* hafnium tetrachloride (space group P2/c), point defect S_Cl: r²SCAN+rVV10, against HSE06's band edges donor ionisation energy (E_C − E_D) 3.67 eV
* FrScTe2 (space group C2/c), (11-1) surface: r2SCAN meta-GGA γ_surf 0.3 J/m^2
* HgCs (space group P-1): r²SCAN+rVV10 total magnetic moment per atom 0.0 μ_B/atom
* PtHg2 (space group P4/mmm): r2SCAN meta-GGA calculated band gap 0.0 eV
* RbScAl4CSe6 (space group F-43m): r²SCAN+rVV10 volumetric mass density 4.04 g/cc, cohesive energy of the solid 4.55 eV atom⁻¹
* calcium silicon nitride (space group P2_12_12_1): HSEsol calculated direct band gap 4.61 eV, volumetric mass density 3.31 g/cc, energy relative to the most stable decomposition products -70 meV atom⁻¹; vs observed: CaSiN2 (Pbca): optical gap 4.5 eV (at an unstated temperature, by diffuse reflectance)
* Fe5Li3Na2O10 (space group Pmmn): r²SCAN+U+rVV10 largest local moment 3.92 μ_B, volume magnetization μ_0M 0.00 T, FM stabilisation energy against the most favourable competing order -81.8 meV per magnetic atom
* Pb2TlCl5 (space group P2_1/c): HSE06 hybrid DFT calculated band gap 4.2 eV
* Ga4Ge9P10Te3 (space group Pm-3): r²SCAN+rVV10 total magnetic moment per atom 0.0 μ_B/atom
* bismuth tetroxide (space group P2_1/c): r2SCAN meta-GGA heat of formation -1.1 eV atom⁻¹
* W3Ta6CsSi18N36 (space group P-6m2): r2SCAN meta-GGA (remark: the magnetic order is undecided) largest local moment 0.22 μ_B, volume magnetization μ_0M 0.01 T, absolute spin polarisation at the Fermi level 48 %
* V3Ca5O13 (space group P-3): r²SCAN+U energy relative to the most stable decomposition products -11 meV atom⁻¹